Calculated properties

CsCuO2 (Cmcm), +0.75% biaxial strain in the (001) plane
functional: PBEsol
lattice parameter a: 5.299 Å
lattice parameter b: 12.08 Å
lattice constant c: 5.442 Å
density: 4.357 g/cm^3
avg. NN distance r_NN: 2.102 Å
shortest O nearest-neighbour distance: 1.827 Å
expt.: CsCuO2 (Cmcm): a = 5.22, b = 12.19, c = 5.43 Å (diffraction, on the paper's own axes)

trigonal Hg2MgPAs (P3m1)
functional: LDA
elastic tensor component C33: 103.7 GPa
elastic tensor component C44: 23.21 GPa

K3NaCrCl6 (R-3m)
functional: PBEsol
magnetic moment: 0.36 μ_B/atom

ZrSiO4 (Pmc21)
functional: HSEsol
theoretical minimum direct energy gap: 6.440 eV

tetragonal CsAgO (cesium silver oxide) (I4/mmm), +2% biaxial strain in the (001) plane
functional: PBE
theoretical band gap E_g: 1.36 eV

tetragonal Re2MoO9 (rhenium molybdenum oxide) (P4/mmm), +4.5% biaxial strain in the (110) plane
functional: LDA
density of states N(E) averaged over approximately E_F ± 0.4 eV: 0.186 states/eV per atom
mean in-plane normal stress in the tension-positive convention: 17.10 GPa

hexagonal intermetallic AuAg (P-6m2)
functional: PET-OMAD-S (machine-learned potential)
formation energy per atom: -0.04 eV atom⁻¹
expt.: Ag0.5Au0.5 (alloy, Fm-3m): formation enthalpy = -0.95 kcal/mol (solid solution)

tetragonal Ba2HfPbO6 (barium hafnium lead oxide) (I4/m)
functional: optB88-vdW
theoretical minimum direct energy gap: 1.539 eV

rhombohedral ordered ZnSn0.5Ge0.5O3 (R3), +1.5% biaxial strain in the (10-10) plane
functional: PBEsol
lattice constant c: 13.78 Å
density: 6.552 g/cm^3
avg. NN distance r_NN: 1.952 Å
shortest Sn nearest-neighbour distance: 2.036 Å
longest Sn–neighbour distance in the first coordination sphere: 2.147 Å
ε_zz (z normal to the (10-10) plane): -1.179 %

Al3B3N5As (Cm)
functional: HSE06@PBE
theoretical minimum direct energy gap: 1.912 eV

cubic TiBaO3
functional: PBE
density: 5.959 g/cm^3
avg. NN distance r_NN: 2.177 Å
lattice parameter a: 4.020 Å
average nearest-neighbor distance at the 12-coordinate Ba site: 2.843 Å
expt.: density = 6.02 g/cm³ (cubic), a = 3.996 Å (cubic perovskite)

orthorhombic CoBiO2S (Pmm2), at 4.5 GPa
functional: rev-vdW-DF2
maximum local spin moment: 1.563 μ_B